Calculated properties

Crystal; System; Method; Average volume per atom [Å³/atom]; lab value
coloradoite (HgTe); +1% axial strain in the [111] direction; r2SCAN+rVV10; 34.9; unstrained HgTe (F-43m): volume = 33.85 Å³/atom (diffraction)
K2NiF4-type Rb₂MgF₄; +2% axial strain in the [100] direction; DFT (PBEsol); 16.3; -